Crystal	Symmetry	Theory	Volume [Å³/atom]	measured
Sn4PoSe3	#221	r²SCAN+rVV10	29	-
Tl5Te2I	#140	r²SCAN+rVV10	34	-
Ba2PdThO6	#148	DFT (r2SCAN)	15	-
Cu2Mo2O5	#166	DFT (r2SCAN)	11	-
PdHf2O6	R-3m	DFT (r2SCAN)	13	-
CaBi2O6	#136	DFT (r2SCAN)	14	-
CuMgMnPtSe4	#164	r²SCAN+rVV10	19	-
BaZnTi2N4	#198	r²SCAN+rVV10	15	-
BeZnP2	#29	DFT (r2SCAN)	16	-
Na2MgPb	#129	DFT (r2SCAN)	25	Na2MgPb (P63/mmc): volume = 28.75 Å³/atom (293 K, diffraction)
CaAu5	F-43m	DFT (r2SCAN)	20	-
Cu2OF2	#15	r²SCAN+rVV10	11	-
MnPdZn	#123	DFT (r2SCAN)	14	-
In2RuO5	#15	DFT (r2SCAN)	12	-
MnTiTe2	#14	HSE06+D3	24	-
Ag2Ta2Se5	#166	r²SCAN+rVV10	21	-
Pt2GaSe5F	#12	r²SCAN+rVV10	21	-
Al4Si2C5	R-3m	r²SCAN+rVV10	11	-
Li4Cu9AlAs2Cl2	#99	DFT (r2SCAN)	14	-
MgW3N6	#160	DFT (r2SCAN)	10	-
Hg9(AsO4)4	#161	r²SCAN+rVV10	15	-
Mg6CrO7	C2/m	DFT (r2SCAN)	9	-
Mg2Ti2Se5	#147	r²SCAN+rVV10	21	-
Mg2Mn2C3	#12	DFT (r2SCAN)	11	-
Th2HfTaSb2	Immm	DFT (r2SCAN)	26	-
Be2PdBr6	C2/m	optB86b-vdW	27	-
SrMo2O6	#14	DFT (r2SCAN)	14	-
KPO3	#57	r²SCAN+rVV10	14	KPO3 (Pnma): volume = 17.11 Å³/atom (diffraction)
SrLa2CoO6	#2	r²SCAN+U	15	-
CrCo3P2	#11	DFT (r2SCAN)	11	-
FeScSe3	P-6m2	r²SCAN+rVV10	23	-
Zr3PtB3	#63	DFT (r2SCAN)	14	-